CsK2ScP2O8 (P-3m1, #164), -1.2% uniaxial strain parallel to [11-20] / HSE06 / volume: 14.9 Å³ per atom; vs lab value: unstrained CsK2ScP2O8 (P-3m1): volume = 14.72 Å³/atom (293 K, diffraction)
RuNi8 (I4/mmm, #139) / HSE06 / magnetic moment: 1.00 μB per atom